First-principles data

formula; symmetry; system; experiment; method; V/N [Å³/atom]
double perovskite La2MgZrO6; -; -; -; DFT-PBE; 14
Ag3Cr2F12; P-3; -; -; r2SCAN+U; 20
Al2Si3O8(OH)2·H2O; P1; non-spin-polarized; -; r2SCAN+D4; 10
Ag3PS4; Pmn21; -; volume = 21.32 Å³/atom (diffraction); DFT-r2SCAN; 21
Sc2Ir6B; Fm-3m; -; -; DFT-r2SCAN; 14
CaBe(CO3)2; I-42d; -; -; DFT-r2SCAN; 10
SbSBr; Pnma; -; volume = 26.01 Å³/atom (diffraction); DFT-PBE; 31
NbV4O5; I4/m; -; -; r2SCAN+U; 11